Calculated properties

Within r2SCAN+rVV10, Na2TeI2Cl4 [C2/m, No. 12] is found to have a static permittivity of 12.2. Within r²SCAN, Al2VO4(PO4) [Amm2, No. 38] is found to have a static permittivity of 9.1. MgWO4 (magnesium wolframate) [I4_1/a, No. 88] was studied in r²SCAN, where its static permittivity equals 18.7. As measured, MgWO4 (P2/c) has a static permittivity of 18 (298 K, eps11 component, 5-500 kHz). Na2NbSbO6 [P2_1/c, No. 14] was studied in r²SCAN, where its static permittivity equals 25.5. Within HSE, rhombohedral barium metatitanate is found to have a static permittivity of 35.0. Measurements on it find a static permittivity of 500 (trigonal, 173 to 203 K, approximate, below 1e8 Hz). Within r²SCAN, AcOBr (actinium oxybromide) [P4/nmm, No. 129] is found to have a static permittivity of 13.2. Na3Dy2(BO3)3 [C2, No. 5] was studied in r²SCAN, where its static permittivity equals 10.5. RbBr3 (rubidium tribromide) [R-3m, No. 166] was studied in r²SCAN, where its static permittivity equals 9.5. Within r2SCAN+rVV10, LiVO3 (lithium metavanadate) [C2/m, No. 12] is found to have a static permittivity of 15.0. In the lab, LiVO3 (C2/c) shows a static permittivity of 20 (single crystal, along Z). Within r²SCAN, LiZnVO4 (lithium zinc vanadate) [Cmcm, No. 63] is found to have a static permittivity of 12.5. In experiments on LiZnVO4 (R-3), the static permittivity is 7.6 (microwave dielectric measurement). IrI2Cl [C2/m, No. 12] was studied in r2SCAN+rVV10, where its static permittivity equals 6.5. Within r²SCAN, NaZn4P3 [R-3m] is found to have a static permittivity of 30.8. K2TlInTe4 [I-42m, No. 121] was studied in r2SCAN+rVV10, where its static permittivity equals 12.6. Within r²SCAN, Li3In3W2O12 [R3, No. 146] is found to have a static permittivity of 24.2. Within r²SCAN, Ca3AlN3 [P2_1/c, No. 14] is found to have a static permittivity of 17.6. Within r2SCAN+rVV10, KZnScSe3 [Cmcm, No. 63] is found to have a static permittivity of 13.7. Within r²SCAN, SrBe3O4 [R3, No. 146] is found to have a static permittivity of 8.3. ZnC2N3 [C2/m] was studied in r2SCAN+rVV10, where its static permittivity equals 4.5. Within r2SCAN+rVV10, ZnThN2 [Cmc2_1, No. 36] is found to have a static permittivity of 18.5. Be2AlF7 [R-3] was studied in r2SCAN+rVV10, where its static permittivity equals 3.4. Within r²SCAN, ThV2O6(SeO3) [Pbcm, No. 57] is found to have a static permittivity of 16.8. BeAl2O4 (beryllium aluminium oxide) [R32, No. 155] was studied in r²SCAN, where its static permittivity equals 4.3. Measurements on BeAl2O4 (chrysoberyl, Pnma) find a static permittivity of 8.93. Within HSE, Rb3GaO3 [C2/m, No. 12] is found to have a static permittivity of 10.0. BaY2Se4 [Pnma] was studied in r2SCAN+rVV10, where its static permittivity equals 14.2. Cu2CoRhO4 [C2/m, No. 12] was studied in GGA-PBEsol, where its static permittivity equals 16.0. Within r2SCAN+rVV10, CsAg3TiS4 [P-43m, No. 215] is found to have a static permittivity of 5.9. Within r²SCAN, Sr2OF2 [P3m1, No. 156] is found to have a static permittivity of 10.1. Ca3In2N4 [C2/c, No. 15] was studied in r²SCAN, where its static permittivity equals 29.8. Within r2SCAN+rVV10, Ag4CuI4Br [I-4, No. 82] is found to have a static permittivity of 6.6. LiHg2InTe4 [I-42m, No. 121] was studied in r2SCAN+rVV10, where its static permittivity equals 15.5. ordered LiI0.5Br0.5 [Pna2_1, No. 33] was studied in r2SCAN+rVV10, where its static permittivity equals 4.8. Within r2SCAN+rVV10, Mo2O6·H2O [Cmc2_1, No. 36] is found to have a static permittivity of 61.5.